crystal; space group; system; observed; functional; remark; result
NiMnSb; I-4m2; -; NiMnSb (F-43m): volume = 17.16 Å³/atom (diffraction); GGA-PBEsol; not the ground state; average volume per atom 16.6 A^3/atom
ordered In₀.₅Ga₀.₅S; -; freestanding sheet; -; revPBE; doubtful; VBM depth below vacuum 6.02 eV
ordered In₀.₅Ga₀.₅Sb; P4/mmm; -; -; r²SCAN; -; "mean density of states in a window of roughly ±0.2 eV centred on EF 0.455 states/eV per atom; avg. Fermi velocity vF 9.613 10⁵ m/s"
Ba1 O6 Pb1 Ti2; P4/mmm; +1% biaxial strain in the (110) plane; -; MACE-MPA-0+D3(BJ) (machine-learned potential); -; "energy difference ΔE with respect to the unstrained lattice 2.741 meV/atom; ⟨σ∥⟩ (tension positive) 3.427 GPa"
As2 Na3 Sc1; Cmmm; -; -; PET-MAD-S 1.6 (machine-learned potential); doubtful: it relaxed to a cell whose proportions differ from the given one's by over 8%; enthalpy of formation -0.57 eV per atom
WMoTe4; P-3m1; -; -; HSE06@PBE; -; calculated minimum direct band gap 1.452 eV
ordered InAl₀.₅Ga₀.₅O₃; R3; +2% biaxial strain in the (0001) plane, other dimensions held; -; GLLB-SC; -; calculated band gap 3.93 eV
antifluorite Li2Te; Fm-3m; -1.5% uniaxial strain along [001]; -; revPBE+D3; -; "energy difference ΔE with respect to the unstrained lattice 0.650 meV/atom; stress along the uniaxial loading direction (positive for tension) -0.608 GPa"
Mo1 O8 Ta3; Immm; at 20 GPa; -; GGA-PBEsol; -; average volume per atom 10.8 A^3/atom
NaCl-type SnAs; -; at 3 GPa; -; r²SCAN; -; average volume per atom 22.8 A^3/atom
ordered In₀.₅Ga₀.₅S₀.₅Se₀.₅; -; freestanding sheet; -; PBEsol+D3(BJ); doubtful; CBM depth below vacuum 4.66 eV
Ba3 Hf2 O9 Zr1; P4/mmm; -0.5% biaxial strain in the (001) plane; -; PET-OMat-S (machine-learned potential); -; average volume per atom 14.8 A^3/atom
ordered Si₀.₂₅Ge₀.₇₅O₂; C2/m; -; -; PET-OMAD-S+D3(BJ) (machine-learned potential); -; average volume per atom 8.9 A^3/atom
La1 O3 Y1; P3m1; -1.2% biaxial strain in the (11-20) plane; -; GGA-PBE; -; "energy difference ΔE with respect to the unstrained lattice 2.198 meV/atom; ⟨σ∥⟩ (tension positive) -1.812 GPa"
ordered In₂S₂.₅Se₀.₅; C2; -; -; PBE0; doubtful: the step to a band edge, which was taken from another method's bands, may not hold here; calculated band gap 1.58 eV
K2MoCl6; Fm-3m; -; volume = 26.55 Å³/atom (diffraction); GGA-PBEsol; -; average volume per atom 25.3 A^3/atom
rutile-type SiO₂; -; -; formation enthalpy = -874.4 kJ/mol (stishovite, 298 K); GGA-PBE; doubtful: it includes the strain energy of another functional's geometry; enthalpy of formation -2.60 eV per atom
B2 N3 Sc1; R32; on the lattice of AlB2N3; -; r2SCAN+rVV10; -; calculated band gap 0.00 eV
wurtzite AgI; -; -; -; r²SCAN; -; minimum optical phonon frequency ω_min at the Γ point (imaginary modes negative) 17.67 cm-1
Ba2CaOsO6; Fm-3m; at 12 GPa; Ba2CaOsO6 (double perovskite, Fm-3m) at ambient pressure: a = 8.319 Å; GGA-PBE; -; "a-axis lattice constant 8.199 angstrom; calculated density 7.242 g/cc; mean NN distance 2.138 angstrom; shortest Ca–neighbor distance in the first coordination shell 2.187 angstrom; longest Ca–X distance (X = first-shell neighbor) 2.187 angstrom; relative change in volume ΔV/V0 -8.359 %"
ordered Hf₀.₅Ti₀.₅S₂; R-3m; -; -; GGA-PBEsol; -; average volume per atom 16.9 A^3/atom
ordered W₀.₅Mo₀.₅S₂; P-3m1; +0.5% biaxial strain in the (0001) plane; -; MACE-MPA-0+D3(BJ) (machine-learned potential); -; "energy difference ΔE with respect to the unstrained lattice 0.940 meV/atom; ⟨σ∥⟩ (tension positive) 1.664 GPa"
Ba3 Mn2 O8; R-3m; -; -; PBEsol+U; -; largest atomic spin magnetic moment 1.872 μ_B
Zr2GeSiO8; I-4; -2% uniaxial strain along [100]; -; rigid-ion Morse (force field); -; average volume per atom 10.2 A^3/atom
NaCuTaNbO6; R3; -; -; r2SCAN+rVV10; -; calculated band gap 1.00 eV
rhombohedral MoS₂; -; -; -; r2SCAN+rVV10; -; minimum optical phonon frequency ω_min at the Γ point (imaginary modes negative) 287.4 cm-1
γ-GeTe; Pnma; +2% biaxial strain in the (001) plane, other dimensions held; -; rev-vdW-DF2; -; "energy difference ΔE with respect to the unstrained lattice 5.235 meV/atom; ⟨σ∥⟩ (tension positive) 1.499 GPa"
Al2 N1 P1; P3m1; at 15 GPa; -; GGA-PBE; -; calculated band gap 0.00 eV
Cd4 Hg1 Rh2 Si1; R3m; -; -; PET-OMAD-S (machine-learned potential); without LO-TO splitting; highest-frequency Γ mode without LO–TO splitting 334 cm-1
Al6 As1 P5; Pmm2; -; -; GGA-PBE; -; enthalpy of formation -0.60 eV per atom
ordered InAs₀.₅Sb₀.₅; P-4m2; -; -; PBE+D3(BJ); -; average volume per atom 31.9 A^3/atom
ZnHg2STe2; P3m1; -; -; Stillinger-Weber (force field); -; average volume per atom 28.8 A^3/atom